DFT results

GW (G0W0 from r²SCAN) predicts that In2Al2BP5 in Cm, no. 8 (biaxially strained by +2.4% in the (010) plane) has a calculated minimum vertical band gap of 1.603 eV.

LDA predicts that CaY2Au2AgIn3 in Ima2, no. 46 has a calculated band-gap energy of 0.00 eV.

vdW-DF3-opt1 gives Zr2TiS2Se4 in P3m1, no. 156 (biaxially strained by +2% in the (0001) plane) (remark: doubtful: the gap is so narrow that the bands may be crossed or inverted) a calculated minimum vertical band gap of 0.225 eV.

HSE12 predicts that Zr4TiMg5 in P4/mmm (+2% biaxial strain in the (001) plane, other dimensions held) has a N(E) within ~0.2 eV of EF of 0.324 states/eV per atom.

PET-OMAD-S (machine-learned potential) predicts that ZnInSbTe in R3m, no. 160 has a polycrystalline shear modulus in the Voigt-Reuss-Hill approximation of 22.13 GPa, a VRH-averaged elastic modulus E of 56.75 GPa, a second-order elastic constant C11 of 75.99 GPa, a second-order elastic constant C12 of 28.33 GPa, a second-order elastic constant C13 of 24.52 GPa and a second-order elastic constant C33 of 84.11 GPa.

vdW-DF-cx gives SnSe2 in R-3m a N(E) within ~0.2 eV of EF of 0.187 states/eV per atom, an avg. Fermi velocity vF of 2.665 10⁵ m/s, a polycrystalline shear modulus in the Voigt-Reuss-Hill approximation of 16.59 GPa, a VRH-averaged elastic modulus E of 42.01 GPa, a second-order elastic constant C11 of 97.76 GPa and a second-order elastic constant C12 of 25.90 GPa.

HSE06+D3 gives LuCl3 (lutetium trichloride) in Pmmn, no. 59 a calculated minimum vertical band gap of 5.348 eV and an optical transition energy (median) of 10.66 eV.

RPA@PBEsol gives MnCr2B4 in Immm, no. 71 (remark: doubtful: it includes the strain energy of another functional's geometry) a formation energy per atom of -0.37 eV atom⁻¹.

r2SCAN predicts that Au4TeO5 in I4mm has a N(E) within ~0.2 eV of EF of 0.258 states/eV per atom.

PBEsol predicts that Mn5Au in Cmmm, no. 65 has a K0 of 142 GPa.

r2SCAN predicts that Y2Pt3PdAl2 in P3m1, no. 156 has a N(E) within ~0.2 eV of EF of 0.504 states/eV per atom.

PET-MAD-S 1.6 (machine-learned potential) gives Ir3Si in I4/mcm, no. 140 (biaxially strained by -1% in the (110) plane) an energy difference ΔE with respect to the unstrained lattice of 4.642 meV atom⁻¹ and an average in-plane stress (σxx + σyy)/2 (tensile > 0) of -5.495 GPa.

HSE06 predicts that Gd3InO in Pm-3m has a net magnetization of 4.48 μ_B/atom.

r2SCAN predicts that Pb5Ge6C in P3m1, no. 156 (lattice fixed to that of Sn5Ge6C) has a N(E) within ~0.4 eV of EF of 0.246 states/eV per atom.

vdW-DF2 predicts that L12 PdCu3 (uniaxially strained by -3% along [111]) has a N(E) within ~0.2 eV of EF of 0.349 states/eV per atom, an avg. Fermi velocity vF of 7.223 10⁵ m/s, an energy difference ΔE with respect to the unstrained lattice of 5.186 meV atom⁻¹ and a stress along the uniaxial loading direction (positive for tension) of -3.858 GPa.

PBEsol gives Bi2Te3O10 in C2/c, no. 15 (biaxially strained by -0.75% in the (001) plane) a calculated band-gap energy of 2.29 eV.

PBEsol predicts that ZnCN2 in P63/mmc has a calculated minimum vertical band gap of 1.766 eV.

PBEsol gives Ta7Mo in R-3m, no. 166 (uniaxially strained by +2.4% along [1-100]) a N(E) within ~0.2 eV of EF of 1.165 states/eV per atom, an energy difference ΔE with respect to the unstrained lattice of 5.611 meV atom⁻¹ and a stress along the uniaxial loading direction (positive for tension) of 4.401 GPa.

PBEsol predicts that YNiPb in P63/mmc, no. 194 has a mean atomic volume of 20.6 Å³ per atom.

MACE-MPA-0 (machine-learned potential) predicts that Ti6CrCo5 in Cmmm, no. 65 has a formation energy per atom of -0.34 eV atom⁻¹.

PET-OMat-S (machine-learned potential) gives FeCo4Cu3 in Pmmm, no. 47 a K0 of 172 GPa.

PBEsol gives MgScIr4 in F-43m, no. 216 (lattice fixed to that of MgYIr4) a N(E) within ~0.2 eV of EF of 0.924 states/eV per atom, a polycrystalline shear modulus in the Voigt-Reuss-Hill approximation of 74.97 GPa, a VRH-averaged elastic modulus E of 198.6 GPa, a second-order elastic constant C11 of 253.5 GPa, a second-order elastic constant C12 of 156.6 GPa and a second-order elastic constant C44 of 100.4 GPa.

PET-OMat-S+D3(BJ) (machine-learned potential) predicts that 1T-platinum disulphide in P-3m1, no. 164 (remark: doubtful: it relaxed to a cell whose proportions differ from the given one's by over 8%) has a mean atomic volume of 17.3 Å³ per atom. When it is measured, the volume is 18.26 Å³/atom (diffraction).

optB88-vdW gives RhLi7 in Fm-3m, no. 225 a calculated band-gap energy of 0.00 eV.